Calculated properties

| Compound | Symmetry | Case | Functional | Remark | Result | experiment |
|---|---|---|---|---|---|---|
| chalcopyrite CuBS$_{2}$ | - | - | DD-PBE0 | - | computed largest energy gap near the Fermi level 2.624 eV; computed HOMO-LUMO gap 2.624 eV | optical gap = 3.61 eV (at an unstated temperature, by diffuse reflectance, on a powder) |
| Cs2PdSeTe | Cm | - | HSE | - | computed largest energy gap near the Fermi level 1.601 eV; computed HOMO-LUMO gap 1.601 eV | - |
| Pb$_{3}$CdSnTe$_{5}$ | Cm | - | HSE | - | computed largest energy gap near the Fermi level 0.707 eV; computed HOMO-LUMO gap 0.707 eV | - |
| Te$_{4}$O$_{9}$ | R$\bar{3}$ | Te-site Au (6-fold site), 1/8 substitution | MS2 | - | computed largest energy gap near the Fermi level 1.677 eV; computed HOMO-LUMO gap 0.000 eV | - |
| PtZnC4N4 | P42/mcm | Ge substituting for C, 1 in 16 | DD-RSH-CAM | - | computed largest energy gap near the Fermi level 5.870 eV; computed HOMO-LUMO gap 5.870 eV | - |
| Mo$_{4}$SSe$_{5}$Te$_{2}$ | P3m1 | - | HSEsol | - | computed largest energy gap near the Fermi level 0.828 eV; computed HOMO-LUMO gap 0.828 eV | - |
| sillimanite (Al$_{2}$SiO$_{5}$) | Pnma | Al-site Fe (6-fold site), 1/8 substitution | r²SCAN | - | computed largest energy gap near the Fermi level 1.688 eV; computed HOMO-LUMO gap 1.688 eV | undoped Al2SiO5 (Pnma): band gap = 9.1 eV (single crystal, XPS valence edge plus core-level electron energy loss onset) |
| CsBiSTe | R3m | neutral Te vacancy, 28-atom cell | r2SCAN0 | - | computed largest energy gap near the Fermi level 2.584 eV; computed HOMO-LUMO gap 2.584 eV | - |
| ordered Ge$_{0.625}$Si$_{0.375}$ | Pm | neutral Si-on-Ge antisite (site 5 of 5), 32 atoms/cell | GW (G0W0 from HSE06) | - | computed largest energy gap near the Fermi level 0.843 eV; computed HOMO-LUMO gap 0.843 eV | - |
| Ba$_{2}$Sc$_{2}$O$_{5}$ | Pbam | Ba-site Pb, 1/8 substitution | r2SCAN+rVV10 | - | computed largest energy gap near the Fermi level 2.999 eV; computed HOMO-LUMO gap 2.999 eV | - |
| MgMnC$_{2}$O$_{6}$ | R$\bar{3}$ | O-site S, 1/18 substitution | HSE | - | computed largest energy gap near the Fermi level 4.352 eV; computed HOMO-LUMO gap 4.352 eV; cell spin magnetic moment 15 μB; maximum site-projected spin moment 4.529 μB | - |
| BaAgInP$_{2}$ | C2/m | - | HSE | - | computed largest energy gap near the Fermi level 0.647 eV; computed HOMO-LUMO gap 0.647 eV | - |
| MgB4 | Pnma | - | HSE | - | computed largest energy gap near the Fermi level 0.708 eV; computed HOMO-LUMO gap 0.708 eV | - |
| Ag2Bi2O2SSe | P4mm | P substituting for S, 1 in 4 | r2SCAN+D3(BJ)-ATM | - | computed largest energy gap near the Fermi level 0.575 eV; computed HOMO-LUMO gap 0.000 eV | - |
| Ge$_{3}$Bi$_{10}$Se$_{2}$Te$_{21}$ | Cm | intermediate defect pair | B3LYP | - | computed largest energy gap near the Fermi level 1.242 eV; computed HOMO-LUMO gap 1.242 eV | - |
| Sr$_{2}$Bi$_{2}$O$_{7}$ | Imma | Bi-site Sb (site 1 of 2), 1/8 substitution | HSE | - | computed largest energy gap near the Fermi level 1.796 eV; computed HOMO-LUMO gap 1.796 eV | - |
| Rb$_{2}$OsF$_{2}$Cl$_{4}$ | C2/m | neutral interstitial F, 36 atoms/cell | B3LYP | - | computed largest energy gap near the Fermi level 0.920 eV; computed HOMO-LUMO gap 0.478 eV; cell spin magnetic moment 9 μB; maximum site-projected spin moment 1.380 μB | - |
| ordered ZnSe$_{0.5}$Te$_{0.5}$ | Cm | - | vdW-DF3-opt1 | - | computed largest energy gap near the Fermi level 0.827 eV; computed HOMO-LUMO gap 0.827 eV | ZnSe0.5Te0.5 (alloy, F-43m): band gap = 2.3 eV |
| Ga6NP3As2 | P1 | - | r2SCAN0 | - | computed largest energy gap near the Fermi level 0.756 eV; computed HOMO-LUMO gap 0.756 eV | - |
| Ag$_{3}$AsS$_{4}$ (silver tetrathioarsenate) | Pmn2$_{1}$ | Ag-site Ge (site 1 of 2), 1/12 substitution | r²SCAN | - | computed largest energy gap near the Fermi level 0.761 eV; computed HOMO-LUMO gap 0.000 eV | - |
| Ga$_{4}$Al$_{2}$P$_{3}$Sb$_{3}$ | Cm | Al-site Si (next to 4 Sb), dopant: Si, 25% | MVS | - | computed largest energy gap near the Fermi level 1.317 eV; computed HOMO-LUMO gap 0.000 eV | - |
| open-framework elemental silicon (Si24) | - | substitutional Mo (site 3 of 3), 1/36 substitution | HISS | - | computed largest energy gap near the Fermi level 0.990 eV; computed HOMO-LUMO gap 0.990 eV; cell spin magnetic moment 2 μB; maximum site-projected spin moment 1.657 μB | undoped Si (orthorhombic o-Si24 (CAS zeolite type), Cmcm): band gap = 1.3 eV (quasidirect, approximate) |
| Ni$_{6}$V$_{6}$O$_{20}$Cl | C2 | - | GGA-PBEsol | - | computed largest energy gap near the Fermi level 0.455 eV; computed HOMO-LUMO gap 0.000 eV | - |
| Mg3Zn5O8 | R3m | neutral Zn vacancy (site 4 of 5), 48-atom cell | r2SCAN0 | - | computed largest energy gap near the Fermi level 1.766 eV; computed HOMO-LUMO gap 0.034 eV; cell spin magnetic moment 2 μB; maximum site-projected spin moment 0.726 μB | - |
| ZnGa$_{2}$SiAs$_{4}$ | I$\bar{4}$2m | Ga-site In, 1/10 substitution | r2SCAN+rVV10 | - | computed largest energy gap near the Fermi level 1.307 eV; computed HOMO-LUMO gap 1.307 eV | - |
| BaTiO3 | C2221 | - | MS-B86bl | - | computed largest energy gap near the Fermi level 2.401 eV; computed HOMO-LUMO gap 2.401 eV | BaTiO3 (P4mm): band gap = 3.3 eV (n-type) |
| Cr$_{2}$Se$_{2}$ClI | Pmm2 | - | rSCAN | - | computed largest energy gap near the Fermi level 0.306 eV; computed HOMO-LUMO gap 0.306 eV | - |
| Ba$_{2}$NiTe$_{4}$O$_{10}$Cl$_{2}$ | P$\bar{1}$ | - | HSE | - | computed largest energy gap near the Fermi level 4.438 eV; computed HOMO-LUMO gap 4.438 eV; maximum site-projected spin moment 1.721 μB | - |
| rock-salt calcia | - | Ca-site Bi, 1/16 substitution | mTASK | - | computed largest energy gap near the Fermi level 3.770 eV; computed HOMO-LUMO gap 0.000 eV | undoped CaO (Fm-3m): band gap = 6.9 eV (direct, optical) |
| MgCd5S6 | P3m1 | neutral Cd vacancy (site 5 of 5), 48-atom cell | r²SCAN | - | computed largest energy gap near the Fermi level 1.816 eV; computed HOMO-LUMO gap 0.000 eV | - |
| ordered In$_{0.125}$Al$_{0.875}$N | Pm | N-site C (site 2 of 8), 1/16 substitution | HSE | doubtful: the k-mesh, or the interpolation on it, may be too coarse | computed largest energy gap near the Fermi level 2.619 eV; computed HOMO-LUMO gap 0.000 eV | - |
| M-type gadolinium orthotantalate | C2/c | Ta-site vanadium, 1/4 substitution | HSE | - | computed largest energy gap near the Fermi level 4.507 eV; computed HOMO-LUMO gap 4.507 eV; cell spin magnetic moment 28 μB; maximum site-projected spin moment 6.949 μB | - |